Simulation summary

TlRbI<sub>2</sub>Br<sub>2</sub> in C2/c, No. 15
functional: HSE06
net magnetization: 0.00 μB per atom

L21 MnCo<sub>2</sub>Si
functional: r²SCAN
net magnetization: 1.25 μB per atom
measured: saturation moment per atom 1.275 μB (L2_1 full Heusler)

VNiSi2 in Pbam
functional: r²SCAN
mass density: 5.69 g/cm³
formation energy ΔE<sub>cp</sub> relative to the most competing phases: 44 meV/atom
cohesive energy (E<sub>coh</sub>): 5.15 eV atom⁻¹
electronic DOS g(E<sub>F</sub>): 0.42 per eV per atom

ZnAl<sub>2</sub>S<sub>4</sub> (zinc aluminum sulfide) in P2<sub>1</sub>, No. 4
functional: r²SCANh
computed band gap: 4.29 eV
measured: ZnAl2S4 (spinel, Fd-3m): band gap 3.42 eV

Bi<sub>2</sub>Be<sub>3</sub>P<sub>4</sub> in P1, No. 1
functional: r²SCAN+rVV10
average volume per atom: 20.1 Å^3/atom

NbZnN in P3m1, No. 156
functional: r²SCAN
mass density: 7.30 g/cm³
formation energy ΔE<sub>cp</sub> relative to the most competing phases: 299 meV/atom
cohesive energy (E<sub>coh</sub>): 4.82 eV atom⁻¹
electronic DOS g(E<sub>F</sub>): 0.49 per eV per atom

WZnO<sub>3</sub> in Fddd, No. 70
functional: HSE06
net magnetization: 0.00 μB per atom

CaTiRhAgBi3 in Pmm2
functional: r²SCAN
average volume per atom: 24.3 Å^3/atom

Co<sub>2</sub>Nb in Immm, No. 71
functional: vdW-DF-cx
maximum magnetic moment on an individual atom: 0.91 μ_B
saturation magnetisation μ_0M_s: 0.49 T
magnitude of the spin polarization at the Fermi level: 41 %
energy change from FM to the most stable non-FM ordering: 30 meV per magnetic atom

CoB (cobalt monoboride) in Pnma, No. 62, (2 1 1) face, NM calculation
functional: r²SCAN
surface energy γ: 2.78 J/m²

CoFe<sub>2</sub>MnB<sub>4</sub> in Pm, No. 6
functional: r²SCAN
mass density: 6.90 g/cm³
formation energy ΔE<sub>cp</sub> relative to the most competing phases: 41 meV/atom
cohesive energy (E<sub>coh</sub>): 5.55 eV atom⁻¹
electronic DOS g(E<sub>F</sub>): 0.43 per eV per atom

NiCoGe in Pnma, No. 62
functional: r²SCAN
net magnetization: 0.00 μB per atom

Mn<sub>3</sub>SiSe<sub>5</sub> in P2<sub>1</sub>, No. 4
functional: r²SCAN+rVV10
maximum magnetic moment on an individual atom: 4.39 μ_B
saturation magnetisation μ_0M_s: 0.00 T
energy change from FM to the most stable non-FM ordering: -111 meV per magnetic atom

HfSbSiSe<sub>6</sub> in P-1, No. 2
functional: r²SCAN+rVV10
computed band gap: 0.76 eV

Ta<sub>2</sub>SiO<sub>7</sub> in P2, No. 3
functional: r²SCAN+rVV10
computed direct gap E<sub>g</sub>^dir: 3.90 eV

B<sub>2</sub>S<sub>3</sub> (diboron trisulfide) in P1, No. 1, start: HSE06
functional: derived from G0W0 from HSE06
E<sub>g</sub>(G0W0) − E<sub>g</sub>(HSE06): 1.80 eV

RuBaF<sub>5</sub> in P2<sub>1</sub>2<sub>1</sub>2<sub>1</sub>, No. 19
functional: r²SCAN+U
remark: the magnetic order is undecided
net magnetization: 0.14 μB per atom

BiAs (bismuth arsenide) in C2/m, No. 12
functional: r²SCAN+rVV10
average volume per atom: 28.6 Å^3/atom

ScW2CoB3 in Cmcm
functional: r²SCAN
formation energy from the elements: -0.44 eV atom⁻¹

HfGeAs<sub>2</sub> in Pmmn, No. 59, NM calculation
functional: r²SCAN+rVV10
average volume per atom: 18.8 Å^3/atom

Co3MoN4 in Pmn21
functional: r²SCAN
formation energy from the elements: -0.05 eV atom⁻¹

Pt<sub>2</sub>Ca<sub>2</sub>O<sub>5</sub> in P2<sub>1</sub>/c, No. 14
functional: r²SCAN
net magnetization: 0.00 μB per atom

CuFeO<sub>3</sub>H<sub>2</sub>F in P1, No. 1
functional: r²SCAN+U+rVV10
modulus of rigidity: 58 GPa
Young's modulus (Y): 151 GPa

Fe8O9(OH)6 in C2
functional: r²SCAN+U+rVV10
net magnetization: 0.00 μB per atom

Tl<sub>5</sub>Ni<sub>2</sub>Sc<sub>4</sub> in P2/m, No. 10
functional: r²SCAN
net magnetization: 0.00 μB per atom

Mg<sub>19</sub>SiN<sub>10</sub>S<sub>2</sub> in P6<sub>3</sub>/mmc, No. 194, (10-10) face
functional: r²SCAN
surface energy γ: 1.19 J/m²

CoMgB<sub>2</sub>O<sub>5</sub> in P-1, No. 2
functional: r²SCAN+U
average volume per atom: 9.6 Å^3/atom

ZrSe<sub>2</sub> (zirconium(IV) selenide) in Pmmn, No. 59
functional: r²SCAN+rVV10
mass density: 5.11 g/cm³
cohesive energy (E<sub>coh</sub>): 5.24 eV atom⁻¹
measured: ZrSe2 (P-3m1): density 5.47 g/cm³, cohesive energy 5.09 eV per atom (heats of formation)

SrLiP in F-43m, No. 216
functional: r²SCAN
computed direct gap E<sub>g</sub>^dir: 2.31 eV

TiO(SO3) in P21/c
functional: r²SCAN+U+rVV10
mass density: 3.25 g/cm³
formation energy ΔE<sub>cp</sub> relative to the most competing phases: 144 meV/atom

ZrTiWS7 in P1
functional: r²SCAN+rVV10
mass density: 4.57 g/cm³
electronic DOS g(E<sub>F</sub>): 0.05 per eV per atom

cubic tricobalt tetraselenide
functional: r²SCAN
mass density: 6.58 g/cm³
formation energy ΔE<sub>cp</sub> relative to the most competing phases: -18 meV/atom
cohesive energy (E<sub>coh</sub>): 3.80 eV atom⁻¹
measured: density 6.17 g/cm³ (bornhardtite)